Computed values

formula; symmetry; measured; theory; remark; result
YbAgGe; P-62m; a = 7.05, c = 4.14 Å (ZrNiAl type, 298 K); r2SCAN+rVV10; -; "lattice constant a 7.060 Å; unit-cell parameter c 4.220 Å"
BaLa2In2S7; Pbam; -; HSE06; -; calculated energy gap 2.3 eV
intermetallic Pd₂ZrIn; Fm3̄m, no. 225; -; GGA-PBE; -; ΔHf -0.7 eV per atom
MoSi2-type Hf2Cu; I4/mmm; volume 18.64 Å³/atom (diffraction); GGA-PBEsol; -; volume per atom 18 Å³ per atom
barium zinc fluoride BaZnF₄; Cmc2₁, no. 36; -; RPBE; -; "effective isotropic shear modulus μ 19.0 GPa; isotropic modulus of elasticity E 50.4 GPa; Poisson's ratio (polycrystalline average) 0.328; single-crystal elastic constant C11 98.2 GPa; single-crystal elastic constant C12 34.2 GPa; single-crystal elastic constant C13 51.0 GPa"
europium cadmium phosphide EuCd₂P₂; P3̄m1, no. 164; saturation moment per atom 1.38 μB (trigonal CaAl2Si2-type, 1.8 K, magnetometry); BEEF-vdW; -; net magnetic moment μ 1.4 μ_B/atom
fluorite CaF₂; -; highest zone-centre phonon 320 cm⁻¹ (fluorite, Raman spectroscopy); revTPSS; without LO-TO splitting; highest optical phonon frequency at Γ 314 cm-1
B1 YN; -; volume 14.50 Å³/atom (diffraction); r²SCAN; -; volume per atom 15 Å³ per atom
cubic Mg₂Sn; -; C44 36.6 GPa (sound velocities); HSE06; -; "single-crystal elastic constant C33 86.5 GPa; single-crystal elastic constant C44 37.7 GPa; single-crystal elastic constant C66 37.7 GPa"
magnetite (Fe3O4); Fd-3m; volume 10.56 Å³/atom (diffraction); GGA-PBE; -; volume per atom 11 Å³ per atom
LaIr2; Fd-3m; -; rev-vdW-DF2; -; ΔHf -0.7 eV per atom
GdAlO3 perovskite; Pnma; shear modulus 120 GPa (perovskite, isotropic aggregate value); HSE06+D3; -; "effective isotropic shear modulus μ 131 GPa; isotropic modulus of elasticity E 327 GPa; Poisson's ratio (polycrystalline average) 0.245; single-crystal elastic constant C11 321 GPa; single-crystal elastic constant C12 125 GPa; single-crystal elastic constant C13 130 GPa"
geikielite (MgTiO₃); -; highest zone-centre phonon 714 cm⁻¹ (powder, 293 K, Raman spectroscopy); r2SCAN+D4; without LO-TO splitting; highest optical phonon frequency at Γ 722 cm-1
alpha-MnMoO₄; C2/m, no. 12; -; AM05; -; spin moment of manganese 3.89 μ_B
barium gadolinium indium telluride Ba₂GdInTe₅; Cmc2₁, no. 36; volume 35.32 Å³/atom (153 K, diffraction); revPBE+D3; -; volume per atom 35 Å³ per atom
BiCuOSe; P4/nmm; -; LAK; -; "single-crystal elastic constant C33 89.9 GPa; single-crystal elastic constant C44 13.2 GPa; single-crystal elastic constant C66 36.9 GPa"